Calculated properties

With GGA-PBEsol, we obtain for Zn2TeS [P-4m2, #115] a polycrystalline shear wave velocity of 2.325 km/s and a Debye temperature from elastic constants of 270.7 K.
Calculations on ZrHfCAs [P3m1, #156] with GGA-PBEsol (remark: doubtful) yield a phonon-limited in-plane resistivity ρab at 300 K of 79.51 μΩ·cm, a phonon contribution to the c-axis resistivity at 300 K of 184.4 μΩ·cm, a λe-ph of 1.129 and a mean free path of electrons at 300 K of 1.831 nm.
Calculations on AlBAs2 [P-4m2, #115] (at 2 GPa) with GGA-PBEsol (remark: without LO-TO splitting) yield a top zone-centre optical mode of 617 1/cm.
With PW91, we obtain for MgZnSe2 [R-3m] (remark: doubtful) an ε(0) of 50.4.
With LDA, we obtain for Ta2B [P-3m1] (on the lattice of Ta2C) a density of states within about 0.2 eV of the Fermi energy of 0.617 states/eV per atom and a Fermi velocity averaged over the Fermi surface of 4.356 10⁵ m/s.
With PW91, we obtain for Ru2Mg [Fd-3m, #227] (on the lattice of MgCu2) a density of states within about 0.2 eV of the Fermi energy of 1.531 states/eV per atom.
Calculations on Si2GeSn [Pmm2, #25] (+2.25% biaxial strain in the (001) plane) with r²SCAN yield a strain energy of 9.490 meV per atom and a mean in-plane stress σ∥ (positive = tensile) of 2.782 GPa.
With LDA, we obtain for CdHgZnTe3 [P3m1] (remark: doubtful: the gap is so narrow that the bands may be crossed or inverted) a calculated bandgap energy of 0.07 eV.
Calculations on KH [Fm-3m] with GGA-PBEsol yield a ν (Hill average) of 0.199, a longitudinal acoustic velocity (polycrystalline average) of 4.425 km/s, a polycrystalline shear wave velocity of 2.712 km/s and a Debye temperature from elastic constants of 318.1 K.
With HSE06@PBE, we obtain for wurtzite CdSe (-1% biaxial strain in the (0001) plane) a calculated direct band gap of 1.435 eV. When unstrained CdSe (α, P63mc) is measured, the band gap is 1.74 eV (298 K).
With SCAN, we obtain for AlCo2Nb [P4/mmm, #123] (on the lattice of NbRu2Al) a density of states within about 0.2 eV of the Fermi energy of 0.458 states/eV per atom, a Fermi velocity averaged over the Fermi surface of 3.631 10⁵ m/s, a spin polarisation in the vicinity of the Fermi level of 41.85 % and a maximum site-projected spin moment of 1.385 μB. In the lab, unstrained AlCo2Nb (Fm-3m) shows an ordered moment of 0.67 μB (for Co).
Calculations on Ga2Y [P6/mmm, #191] (at 1 GPa) with GGA-PBEsol yield an atomic volume of 20.0 A^3/atom. In the lab, Ga2Y (P6/mmm) at ambient pressure shows a volume of 21.10 Å³/atom (diffraction).